DFT results

MgHfTiO5 [Amm2, No. 38] | r²SCAN | theoretical electronic band gap 3.50 eV
Ir3Ni2 [C2/m] | SevenNet-l3i5 (machine-learned potential) | V/N 13.1 Å³ per atom
ordered GeS0.5Se0.25Te0.25 [Cm, No. 8], (010) surface, film thickness 5.9 Å | PET-OMat-S (machine-learned potential) | surface energy σ 0.30 J/m^2
ordered MgSn0.5Si0.5N2 [I-4, No. 82], (100) surface, film thickness 11.8 Å | PBEsol | surface energy σ 2.91 J/m^2
CaSi (calcium monosilicide), (001)-oriented slab, ca. 10 Å thick, outermost calcium exchanged for strontium | PBEsol (remark: doubtful) | density of electronic states g(E) within roughly 0.2 eV on either side of the Fermi level 0.252 states/eV per atom
PtNi4 [C2/m] | PBEsol | magnetic moment 0.59 μ_B/atom
CaMg2Sb2, (0001)-oriented slab, ca. 8 Å thick, outermost magnesium exchanged for zinc | PBE | CBM depth below vacuum 4.77 eV
ordered Sn0.125Si0.875 [Pmm2, No. 25], Sn-site As, site fraction 1/4 | PBE | a 3.936 Å | lattice parameter b 7.884 Å | lattice parameter c 5.590 Å | avg. dopant–NN distance (4 neighbors) 2.459 Å | ΔV_atom/V_atom -1.759 %
HfGeO4 (hafnium germanate) [Cmmm, No. 65], neutral O self-interstitial, 24 atoms per supercell | PBE0@PBE | theoretical widest band gap in the vicinity of the Fermi level 4.641 eV | theoretical gap between the highest occupied and lowest unoccupied levels 4.641 eV
BaPI [Cc, No. 9], (010) surface, film thickness 12.7 Å | PBE (remark: doubtful: the cells may differ in a second way, such as a distortion that only some of them made, so their differences needn't come from the stated change) | surface energy σ -0.36 J/m^2
zinc-blende aluminum phosphide [F-43m, No. 216], P-site Se, site fraction 1/16 | PBE | energy of substitution 0.66 eV
Ga2NAs [P3m1] | HSE06 | theoretical electronic band gap 0.00 eV
ε-tantalum nitride [P-62m, No. 189] | LDA | V/N 11.0 Å³ per atom; vs measured: volume = 11.34 Å³/atom (diffraction)
ordered In0.25Ga0.25Al0.5N [P-42m, No. 111] | PBE0@PBE | theoretical widest band gap in the vicinity of the Fermi level 3.571 eV | theoretical gap between the highest occupied and lowest unoccupied levels 3.571 eV
Ge3SSeTe [Cm, No. 8] | PBEsol | a 7.051 Å | lattice parameter b 3.960 Å | lattice parameter c 9.616 Å
Hf3CoRu2B3 [Amm2, No. 38] | PBEsol (remark: doubtful: the average over energy may be far from the value at the Fermi level itself, and can even change the other way) | density of electronic states g(E) within roughly 0.4 eV on either side of the Fermi level 0.313 states/eV per atom